Computed values

We ran r2SCAN meta-GGA on the YScCS(11-20) surface [No. 186] (8.9 Å thick film) and found that its VBM depth below vacuum is 3.8 eV.
We ran HSE06 hybrid DFT on the Pb3CdSeTe3(010) surface [No. 8] (6.6 Å thick film) and found that its VBM depth below vacuum is 5.0 eV.
When the CdHgSSe(11-20) surface [No. 156] (8.5 Å thick film) is calculated with DFT-LDA, the VBM depth below vacuum is 5.8 eV.
When a 2D form of GdSI is calculated with HISS, the VBM depth below vacuum is 7.6 eV.
When the Ga2NP(010) surface [No. 8] (3.5 Å thick film) is calculated with DFT-LDA, the VBM depth below vacuum is 5.8 eV.
When the (010) surface of RbHS [P21/m] (15.1 Å film) is calculated with r²SCAN+D3(BJ), the VBM depth below vacuum is 4.9 eV.
When a 2D form of Nb2Mo2S3Se5 [No. 8] (thickness 1 layer) is calculated with r²SCAN+D3(BJ) (remark: doubtful), the VBM depth below vacuum is 5.9 eV.
We ran HSE06 hybrid DFT on the (010) facet of strontium zinc oxide (SrZnO2) [No. 62] (5.0 Å thick film) and found that its VBM depth below vacuum is 4.8 eV.
We ran DFT-LDA on the CaMg2AsSb(11-20) surface [No. 156] (11.2 Å thick film) and found that its VBM depth below vacuum is 4.6 eV.
We ran DFT (PBEsol) on the SiSn(10-10) surface [No. 164] (H-passivated thin film, t = 11.0 Å) and found that its VBM depth below vacuum is 4.5 eV.
We ran HISS+SOC on the hexagonal potassium bismuthide(0001) surface [No. 194] (10.9 Å thick film) and found that its VBM depth below vacuum is 2.3 eV.
When a sheet of InGaTe2 [P3m1] (2 layers) is calculated with rev-vdW-DF2 (remark: doubtful), the VBM depth below vacuum is 5.1 eV.
We ran HSE06 hybrid DFT on the Cd2HgSeTe2(010) surface [No. 8] (4.5 Å thick film) and found that its VBM depth below vacuum is 5.8 eV.
We ran HISS+SOC on the MgPb3S2Se2(11-20) surface [No. 160] (8.2 Å thick film) and found that its VBM depth below vacuum is 5.5 eV.
We ran DFT (PBEsol) on the LiCrGe2O6(001) surface [No. 15] (5.1 Å thick film) and found that its VBM depth below vacuum is 5.5 eV.
We ran DFT-LDA on a sheet of ZrS2 [R-3m] (1 layer) and found that its VBM depth below vacuum is 6.5 eV. When ZrS2 (P-3m1) is measured, the ionisation energy is 6.9 eV (single crystal, (001) face, photoemission threshold).
We ran HISS+SOC on the (10-10) surface of LaScNiP2 [P63mc] (3.5 Å film) (remark: doubtful: this k-mesh is coarse for a metal) and found that its VBM depth below vacuum is 2.8 eV.
We ran WC on a (001) film of Ba4PbAt4 (about 11 Å thick (on the ordered crystal's own axes), with Br for the outermost At) and found that its VBM depth below vacuum is 3.0 eV.
We ran rVV10 on a 2D form of HgVO3 [No. 2] (thickness 1 layer) and found that its VBM depth below vacuum is 7.9 eV.
When a 2D form of scandium iodide (ScI3) is calculated with AM05, the VBM depth below vacuum is 6.1 eV.
We ran HSE06 hybrid DFT on a (101) surface slab of RbIF (thickness t ≈ 8 Å (ordered-cell indices), Na substitution at the outermost Rb sites) and found that its VBM depth below vacuum is 5.9 eV.
We ran HISS+SOC on the Hf2CN4(10-11) surface [No. 164] (14.2 Å thick film) and found that its VBM depth below vacuum is 6.6 eV.
When the TlInF3(110) surface [No. 12] (8.4 Å thick film) is calculated with vdW-DF-cx, the VBM depth below vacuum is 6.0 eV.
When the MgAg2GeS4(100) surface [No. 82] (8.5 Å thick film) is calculated with DFT (PBEsol), the VBM depth below vacuum is 6.0 eV.